Computed values

compound; space group; system; method; computed direct band gap [eV]; experiment
MgAu2Se4; I41/a; -; WC; 0.526; -
wurtzite cadmium telluride; -; +1.5% (112̄0) biaxial strain, out-of-plane dimension fixed; PBEsol0; 1.733; CdTe (P63mc): band gap 1.47 eV (film, UV-Vis absorption)
Ga₃PSb₂; Imm2, no. 44; -; DFT-HSE06; 0.944; -
lanthanum diselenide; C2/m, no. 12; -; DFT-r2SCAN; 1.986; -